mBEEF predicts that ZnPtSr [P6̄m2, no. 187] (remark: doubtful) has a mean Fermi velocity ⟨vF⟩ of 6.577 10⁵ m/s.
vdW-DF2 gives AuScO₂ [R3̄m, no. 166] an electron band mass of 0.59 m0.
r2SCAN meta-GGA predicts that Ga₄As₃P [P4̄3m, no. 215] has a volume per atom of 22 Å³ per atom.
HSE06 hybrid DFT predicts that Au₂BaSiTe₃Se [P1, no. 1] (+1.6% [100] uniaxial strain) has a maximum distance from Te to its first-shell neighbors of 2.607 Å and an average lateral strain of -0.424 %.
DFT-LDA gives ZnCd₂MgSe₄ [Pm, no. 6] (at p = 2 GPa) a volume per atom of 25 Å³ per atom.
HSE06 hybrid DFT gives Cd2Hg3Te5 [R3m] (-1% biaxial strain in the (0001) plane) a calculated bandgap of 0.4 eV.
SevenNet-l3i5 (machine-learned potential) gives CoIn₄ [I4/mmm, no. 139] (remark: without LO-TO splitting) a top zone-centre optical mode of 173 cm^-1.
Measurements on unstrained SiO2 (P3221) find a volume of 12.55 Å³/atom (diffraction). r2SCAN meta-GGA predicts that β-cristobalite SiO2 [I-42d] (+1.5% biaxial strain in the (100) plane) has a volume per atom of 16 Å³ per atom.
When Be0.6Zn0.4O (alloy, wurtzite, P63mc) is measured, the band gap is 5.01 eV. r2SCAN+rVV10 gives Zn₂Be₃O₅ [R3m, no. 160] a calculated smallest direct gap of 1.966 eV.
B1WC predicts that TlLiO₂ [P3m1, no. 156] has a calculated smallest direct gap of 2.191 eV.
PET-OMAD-S (machine-learned potential) gives AlInGaBAs4 [Pm] a polycrystalline longitudinal sound velocity of 4.934 km/s, an isotropic aggregate VS of 2.779 km/s and a Debye temperature ΘD from the average sound velocity of 331.4 K.
r2SCAN meta-GGA predicts that CdAuCuGeS₃Te [P1, no. 1] (at p = 1 GPa) has a calculated bandgap of 0.6 eV.
DFT (PBEsol) gives Zn₅CdS₄Se₂ [P3m1, no. 156] (at p = 2 GPa) a frequency of the lowest Γ-point optical mode (negative values denote imaginary frequencies) of 29.54 cm^-1, an average high-frequency dielectric constant of 6.564, a mean long-wavelength refractive index of 2.562 and an optical anisotropy Δn (ne − no) of 0.012.
HSE06 hybrid DFT predicts that Pd₂VNb [P4/mmm, no. 123] (remark: doubtful) has a mean Fermi velocity ⟨vF⟩ of 5.290 10⁵ m/s.
r2SCAN meta-GGA gives AlGa₃As₂Sb₂ [R3m, no. 160] a ΔEf of -0.3 eV/atom.
MS-B86bl predicts that Nb₄SnGe₅ [R3m, no. 160] (remark: doubtful: it includes the strain energy of another functional's geometry) has a ΔEf of 0.1 eV/atom.